Computed values

When a (112)-oriented surface of Cu4LaCa in Immm, orthorhombic is calculated with r2SCAN, the work function is 2.93 eV.

When CsAsTe2 in P21/c, monoclinic is calculated with r²SCAN+rVV10, the theoretical E_gap is 0.70 eV.

When scheelite-type TcNaO4 is calculated with HSE06, the theoretical E_gap is 4.10 eV.

We ran r2SCAN on the (001) surface of Pd5Se4 in P21/c and found that its work function is 5.31 eV.

When NiBaGe in Pnma, orthorhombic is calculated with r2SCAN, the volume per atom is 25.2 Å3/atom. In experiments on it, the volume is 25.03 Å³/atom (293 K, diffraction).

We ran DD-r²SCANH with spin-orbit coupling on kesterite ZnCu2GeS4 and found that its theoretical E_gap is 1.84 eV. Experiment gives ZnCu2GeS4 (I-4) a band gap of 2.25 eV (single crystal, spectroscopic ellipsometry at room temperature).

When ThGdTe6 in Pm, monoclinic is calculated with HSE06, the theoretical E_gap is 0.00 eV.

When SnGa2MgN4 in Pc, monoclinic is calculated with HSE06, the theoretical E_gap is 2.55 eV.

When Hf2ZrAl in P63/mmc is calculated with r2SCAN, the bulk modulus B_0 is 99 GPa.

When a (110)-oriented surface of Al4Fe5 in I4/mmm, tetragonal is calculated with RPBE, the DFT-RPBE adsorption energy E_ads of H is 0.00 eV, the DFT-RPBE adsorption energy E_ads of S is -1.62 eV and the RPBE adsorption energy difference E_ads(H) − E_ads(S) is 1.61 eV.

We ran band alignment in G0W0 (on r²SCAN's bands) on a (010)-oriented surface of Bi2PdCs2 in Cmcm, orthorhombic (remark: about 0.3 eV more on a face of like energy) and found that its IP (G0W0) is 3.09 eV, its G0W0 electron affinity is 1.85 eV, its hole driving force for water oxidation (G0W0, pH 7) is -2.16 eV and its lower of the G0W0 driving forces for HER and OER on the most stable facet at pH 7 is -2.16 eV.

We ran r²SCAN+rVV10 on Zr4O5N2 in I4cm, tetragonal and found that its volume per atom is 11.9 Å3/atom.

When Ge on As's site in Be2SnSiAs4 in I-4 is calculated with the study of a defect (r²SCAN, against HSE06's band edges), the formation energy of the defect with the Fermi level at mid-gap, under growth conditions that favour it is 0.77 eV.

When Y2Zn17 in R-3m is calculated with r2SCAN, the ρ_calc is 7.28 g/cm3, the decomposition energy (negative if stable) is -11 meV atom⁻¹, the cohesive energy (E_coh) is 2.03 eV atom⁻¹ and the Fermi-level density of states is 0.21 per eV per atom.

When WIn6O12 in R-3, rhombohedral is calculated with HSE06 with spin-orbit coupling where it matters, over all directions, the m_e* is 0.29 m0.

When Fe6Si2B in P-62m, hexagonal is calculated with r2SCAN, the shear elastic modulus is 105 GPa and the elastic modulus is 270 GPa.

We ran HSE06+D3 on chalcopyrite CuInSe2 in I-42d and found that its formation energy per atom is -0.54 eV atom⁻¹. Measurements on CuInSe2 (I-42d) find a formation enthalpy of -200 kJ/mol.

We ran HSE06 on V3KO7 in Pmmn, orthorhombic and found that its theoretical min. direct gap is 1.60 eV.

We ran a model fitted to full electron-phonon transport (PBEsol, on bands fitted to HSE06's) on AlGa3P4 in I-42m, tetragonal (carriers: electrons) and found that its maximum n-type power factor (direction-averaged, from a model fitted to full matrix elements) is 38 μW/(cm K²).

When BiGeTe3 in R-3 is calculated with HSE06, the theoretical min. direct gap is 0.89 eV and the theoretical SOC-corrected band gap is 0.22 eV.

When Al4CoFe2 in C2/m, monoclinic is calculated with r2SCAN, the net magnetization is 0.00 μB per atom.

When a (110)-oriented surface of L21 GaMnCo2 is calculated with r2SCAN, the oxygen adsorption energy calculated with the r²SCAN functional is -0.915 eV.

We ran r2SCAN on Ni as a dilute alloying solute in Hf6C5N in C2/m, monoclinic and found that its dilute heat of solution of Ni is 1.84 eV, its E_sol(Ni) at the solubility limit is 2.40 eV and its lattice volume change per dissolved nickel atom is 7.7 Å³.

When a (115)-oriented surface of GaNi15Mn4 in P4/mmm, tetragonal (slab: large) is calculated with RPBE, the DFT-RPBE H2O adsorption energy is -0.22 eV, the DFT-RPBE NH3 adsorption energy is -0.48 eV and the E_ads(H2O) − E_ads(NH3) (RPBE) is 0.253 eV.

When LuTa3O9 in P21/m is calculated with HSE06, the theoretical min. direct gap is 4.30 eV, the theoretical SOC-corrected band gap is 4.10 eV, the ρ_calc is 9.57 g/cm3 and the decomposition energy (negative if stable) is 9 meV atom⁻¹.

When HoMnO3 in Pnma is calculated with r²SCAN+U, the bulk modulus B_0 is 179 GPa.

We ran r²SCAN+U on tetragonal perovskite VPbO3 and found that its site magnetic moment (max.) is 0.71 Bohr magnetons, its spontaneous magnetization is 0.00 T and its energy by which FM order is favored over the best competing order is -16 meV per magnetic atom.

When ZnNdAsO in R-3m, rhombohedral is calculated with r2SCAN (remark: 4f moments left out), the net magnetization is 0.00 μB per atom.

We ran the study of a defect in DD-RSH-CAM (with r²SCAN+rVV10's lattice and size correction) on the Ag vacancy in SnCdAg2Te3S in Cm, monoclinic and found that its defect acceptor level above the VBM (DD-RSH-CAM) is 0.08 eV and its DD-RSH-CAM depth of the defect's deepest level from the nearer band edge is 0.08 eV.

We ran HSE06 on the neutral Se vacancy in GaZnCuSe3 in Cm, monoclinic and found that its total magnetic moment difference (cell with one vacancy minus perfect cell) is 0.00 Bohr magnetons.

We ran the study of doping limits (r²SCAN+rVV10, against HSE06's band edges) on ZnCu2SiTe2Se2 in Fmm2, orthorhombic and found that its n-type Fermi-level limit below E_C is 0.76 eV, its p-type Fermi-level pinning energy above the valence-band maximum is -0.32 eV and its min(n-type doping limit below CBM, p-type doping limit above VBM) is -0.32 eV.

We ran r²SCAN+rVV10 on the neutral Te vacancy in Ag3Sb4Te8 in C2/m, monoclinic (Te-rich) and found that its defect formation energy is 0.95 eV.